{"compound": "Mo5Si3", "space_group": "#140", "system": "on the lattice of Mo5Ge3", "method": "DFT-LDA", "D(E) averaged from about 0.4 eV below to about 0.4 eV above EF [states/eV per atom]": 0.659}
{"compound": "Sn2Si6C7Ge", "space_group": "#156", "system": "+2.4% biaxial strain in the (0001) plane", "method": "GFN1-xTB (tight binding)", "D(E) averaged from about 0.4 eV below to about 0.4 eV above EF [states/eV per atom]": 0.029, "strain energy [meV per atom]": 15.55, "average in-plane stress (tensile positive) [GPa]": 7.820}
{"compound": "As3Ga3N4Sb2", "space_group": "P3m1", "system": "on the lattice of In3Ga3N4Sb2", "method": "DFT-LDA", "D(E) averaged from about 0.4 eV below to about 0.4 eV above EF [states/eV per atom]": 0.331}
{"compound": "TaNb3C4", "space_group": "#25", "system": "+2.4% biaxial strain in the (100) plane", "method": "optB88-vdW", "D(E) averaged from about 0.4 eV below to about 0.4 eV above EF [states/eV per atom]": 0.237}
{"compound": "Na9Sn4", "space_group": "#63", "system": "+4.5% shear strain between [010] and [001]", "method": "GGA-PBE", "D(E) averaged from about 0.4 eV below to about 0.4 eV above EF [states/eV per atom]": 0.286, "strain energy [meV per atom]": 1.239, "τ [GPa]": 0.317}
{"compound": "MoGe2", "space_group": "Pnma", "system": "+3.6% uniaxial strain along [100]", "method": "GGA-PBE", "D(E) averaged from about 0.4 eV below to about 0.4 eV above EF [states/eV per atom]": 0.171}
{"compound": "Ni6Al7In2", "space_group": "R3", "system": "+2.4% uniaxial strain along [1-100]", "method": "RPBE", "D(E) averaged from about 0.4 eV below to about 0.4 eV above EF [states/eV per atom]": 0.306}
{"compound": "WSe3", "space_group": "#191", "method": "r²SCAN", "D(E) averaged from about 0.4 eV below to about 0.4 eV above EF [states/eV per atom]": 0.671}
{"compound": "AuCuO", "space_group": "#67", "system": "on the lattice of InCuO", "method": "DFT-LDA", "D(E) averaged from about 0.4 eV below to about 0.4 eV above EF [states/eV per atom]": 0.271}
{"compound": "Co", "space_group": "#225", "system": "spins ferromagnetic", "method": "GGA-PBE", "D(E) averaged from about 0.4 eV below to about 0.4 eV above EF [states/eV per atom]": 1.149, "DOS spin polarization near EF [%]": -59.14, "maximum site-projected spin moment [μ_B]": 1.624, "lab value": "Co (cubic close-packed (fcc), nanocrystalline, Fm-3m): ordered moment 1.8 μB (film, 21.6 nm, for Co, 300 K, SQUID magnetometry)"}
{"compound": "Pt3NiGe2Si2", "space_group": "#6", "system": "+2.4% uniaxial strain along [001]", "method": "r²SCAN", "D(E) averaged from about 0.4 eV below to about 0.4 eV above EF [states/eV per atom]": 0.299, "strain energy [meV per atom]": 3.818, "axial stress under uniaxial loading (tensile positive) [GPa]": 3.126}
{"compound": "VO2", "space_group": "#87", "system": "at 10 GPa", "method": "GGA-PBEsol", "remark": "doubtful: the average over energy may be far from the value at the Fermi level itself, and can even change the other way", "D(E) averaged from about 0.4 eV below to about 0.4 eV above EF [states/eV per atom]": 0.460, "DOS spin polarization near EF [%]": 75.04}
{"compound": "Ti3Ta5C4", "space_group": "#156", "system": "-1.5% uniaxial strain along [0001], other dimensions held", "method": "GGA-PBE", "remark": "doubtful: the average over energy may be far from the value at the Fermi level itself, and can even change the other way", "D(E) averaged from about 0.4 eV below to about 0.4 eV above EF [states/eV per atom]": 0.608}
{"compound": "KCo2Al9", "space_group": "#191", "method": "GGA-PBEsol", "D(E) averaged from about 0.4 eV below to about 0.4 eV above EF [states/eV per atom]": 0.287}
{"compound": "WGeSi", "space_group": "P4mm", "method": "GGA-PBEsol", "D(E) averaged from about 0.4 eV below to about 0.4 eV above EF [states/eV per atom]": 0.191}
{"compound": "HfZr2NbO8", "space_group": "#25", "system": "+1.2% biaxial strain in the (001) plane", "method": "WC", "remark": "doubtful: the average over energy may be far from the value at the Fermi level itself, and can even change the other way", "D(E) averaged from about 0.4 eV below to about 0.4 eV above EF [states/eV per atom]": 0.253}